DFT results

## CuPt-ordered GaAs0.5Sb0.5
PET-OMAD-S (machine-learned potential) results
volume: 25.6 Å³ per atom

## BiBaO2Cl (Cmcm), (100) surface, thickness t = 11.6 Å
PBE results
ionization potential: 6.02 eV

## ilmenite-type TiZnO3 (R-3), (11-20) surface, thickness t = 5.1 Å
PBE results
ionization potential: 6.85 eV

## tantalum niobium silicide Ta2NbSi6 (C222), (001) surface, thickness t = 19.7 Å
r2SCAN results
work function: 4.15 eV

## Ru-Rh-Ag-Al compound RuRhAgAl (F-43m), neutral Ru-site vacancy, periodic cell with 32 atoms
PBEsol results
density of states within about 0.4 eV of the Fermi level: 1.015 states/eV per atom

## gold copper oxide AuCuO (Cmme)
PBE+D3(BJ) results
calculated widest gap near the Fermi level: 0.206 eV
calculated gap between filled and empty levels: 0.206 eV

## ordered ZnS0.75Se0.25 (Cm), (010) surface, thickness t = 5.9 Å
LDA results
ionization potential: 6.22 eV

## trigonal SrGe2
PBE results
lattice constant a: 4.178 Å
lattice constant c: 5.167 Å
density: 4.951 g/cm³
mean distance to the nearest neighbour: 2.802 Å
shortest distance between two atoms: 2.609 Å
measured: a = 4.104, c = 5.165 Å (diffraction)